We ran r²SCAN on Ge substituting for In in AuCu4In (space group F-43m) (1 in 4) and found that its lattice constant a is 6.937 Å, its mean distance from the doped site to its 16 nearest neighbours is 2.898 Å and its change in volume per atom is -1.050 %.
When HfScZr₆ (space group P6̄m2) is calculated with r²SCAN, the lattice constant a is 6.497 Å and the lattice constant c is 5.119 Å.
We ran r²SCAN on a substitutional Ga impurity at the Si site (site 4 of 6) in CGeSi₂ (space group Cm) (Ga doping level: 16.7%) and found that its lattice constant a is 12.70 Å, its lattice constant b is 3.440 Å, its lattice constant c is 8.730 Å, its mean distance from the doped site to its 2 nearest neighbours is 2.031 Å and its change in volume per atom is 1.083 %.
When ReAl12 (space group Im-3) is calculated with r²SCAN, the lattice constant a is 7.481 Å, the density is 4.045 g/cm³, the mean distance to the nearest neighbour is 2.698 Å and the shortest distance between two atoms is 2.698 Å. Experimentally, it has a = 7.528 Å (cubic) and a density of 3.97 g/cm³ (X-ray).
We ran r²SCAN on vanadium tetraphosphide (space group C2/c) and found that its lattice constant a is 5.243 Å, its lattice constant b is 10.95 Å, its lattice constant c is 5.841 Å, its density is 3.699 g/cm³, its mean distance to the nearest neighbour is 2.234 Å and its β of the conventional cell is 110.6 °. In the lab, it shows a = 5.259, b = 10.997, c = 5.879 Å (structure refinement, on the paper's own axes).
When a substitutional Cd impurity at the Cu site (site 2 of 3) in CoCu₄Ni₃ (space group P4mm) (1 out of 16) is calculated with r²SCAN, the lattice constant a is 3.546 Å, the lattice constant c is 7.165 Å, the mean distance from the doped site to its 12 nearest neighbours is 2.596 Å and the change in volume per atom is 2.238 %.
When a slab cut parallel to the (100) plane of B₂Ti₂W (film thickness ~9 Å, plane indexed on the ordered lattice) is calculated with GGA-PBEsol, the lattice constant a is 3.148 Å, the lattice constant b is 5.983 Å, the mean distance to the nearest neighbour is 2.098 Å and the height between the outermost atoms is 7.885 Å.
When a substitutional Ru impurity at the Si site in β-lutetium pyrosilicate (1 out of 6) is calculated with HSE, the lattice constant a is 6.729 Å, the lattice constant b is 8.935 Å, the lattice constant c is 4.819 Å, the mean distance from the doped site to its 4 nearest neighbours is 1.862 Å and the change in volume per atom is 2.156 %.
We ran r²SCAN on a substitutional W impurity at the Ta site in Cu₂LiSe₄Ta (space group P4̄2m) (1 out of 4) and found that its lattice constant a is 5.647 Å, its lattice constant c is 6.239 Å, its mean distance from the doped site to its 4 nearest neighbours is 2.412 Å and its change in volume per atom is -0.703 %.
We ran r²SCAN on GeSi₁₁Sn₂ (space group P1) and found that its lattice constant a is 3.937 Å, its lattice constant b is 8.871 Å and its lattice constant c is 9.727 Å.
We ran GGA-PBEsol on a substitutional Ca impurity at the K site in tetragonal potassium niobate (Ca doping level: 12.5%) and found that its lattice constant a is 3.984 Å, its lattice constant c is 3.984 Å, its mean distance from the doped site to its 12 nearest neighbours is 2.756 Å and its change in volume per atom is -1.301 %.
We ran r²SCAN on Mg substituting for Ag in Ca2AgAl7 (space group P4mm) (1 in 4) and found that its lattice constant a is 4.229 Å, its lattice constant c is 11.65 Å, its mean distance from the doped site to its 5 nearest neighbours is 2.745 Å and its change in volume per atom is 1.145 %.
We ran r²SCAN on a substitutional Ta impurity at the Sc site (next to 2 Hf, 9 Sc and 1 Zr) in Hf₂Sc₈Zr (space group P1̄) (1 out of 24) and found that its lattice constant a is 4.538 Å, its lattice constant b is 7.216 Å, its lattice constant c is 8.584 Å, its mean distance from the doped site to its 12 nearest neighbours is 3.167 Å and its change in volume per atom is -1.252 %.
When Au substituting for Mg (next to 4 Ag and 4 Mg) in Mg2LaAg (space group F-43m) (1 in 16) is calculated with r²SCAN, the lattice constant a is 7.301 Å, the mean distance from the doped site to its 8 nearest neighbours is 3.087 Å and the change in volume per atom is -0.918 %.
When B₃Ir (space group P6₃/mmc) is calculated with r²SCAN, the lattice constant a is 2.929 Å and the lattice constant c is 9.184 Å.
We ran r²SCAN on AgBPd₂ (space group R3m) and found that its lattice constant a is 3.100 Å and its lattice constant c is 20.35 Å.
When N₂NiY₂ (space group I4/mmm) is calculated with r²SCAN, the lattice constant a is 3.448 Å, the lattice constant c is 12.00 Å, the density is 6.157 g/cm³, the mean distance to the nearest neighbour is 2.053 Å and the shortest distance between two atoms is 1.883 Å.
When Pt3SnSeS7 (space group Cm) is calculated with r²SCAN+D3(BJ), the lattice constant a is 22.50 Å, the lattice constant b is 3.593 Å, the lattice constant c is 6.212 Å and the β of the conventional cell is 105.4 °.
When a substitutional Hg impurity at the In site (next to 4 Hf, 4 In and 4 Mg) in Hf₂In₃Mg (space group P4/mmm) (Hg doping level: 16.7%) is calculated with r²SCAN, the lattice constant a is 3.125 Å, the lattice constant c is 13.11 Å, the mean distance from the doped site to its 12 nearest neighbours is 3.099 Å and the change in volume per atom is -1.172 %.
When a substitutional Pb impurity at the Zr site in 1T-zirconium ditelluride (space group P3̄m1) (Pb doping level: 11.1%) is calculated with r²SCAN+rVV10, the lattice constant a is 4.042 Å, the lattice constant c is 6.651 Å, the mean distance from the doped site to its 6 nearest neighbours is 3.100 Å and the change in volume per atom is 1.602 %.
When CdHgSSe (space group Cm) is calculated with HSE, the lattice constant a is 27.97 Å, the lattice constant b is 4.268 Å and the lattice constant c is 7.383 Å.
When As₂TiW (space group Pmc2₁) is calculated with r²SCAN, the lattice constant a is 3.421 Å, the lattice constant b is 6.404 Å, the lattice constant c is 6.094 Å, the density is 9.489 g/cm³, the mean distance to the nearest neighbour is 2.506 Å and the mean distance from Ti to its 8 nearest neighbours is 2.699 Å.
We ran GGA-PBEsol on a substitutional Co impurity at the Cr site (8-fold site) in CCr₅Ge₃ (space group P6₃/mcm) (1 out of 20) and found that its lattice constant a is 6.981 Å, its lattice constant c is 4.929 Å, its mean distance from the doped site to its 8 nearest neighbours is 2.443 Å and its change in volume per atom is -0.202 %.
When a substitutional Br impurity at the Cl site in Cl₆CsV (space group F4̄3m) (1 out of 24) is calculated with r²SCAN, the lattice constant a is 10.20 Å, the mean distance from the doped site to its nearest neighbour is 2.439 Å and the change in volume per atom is 0.563 %.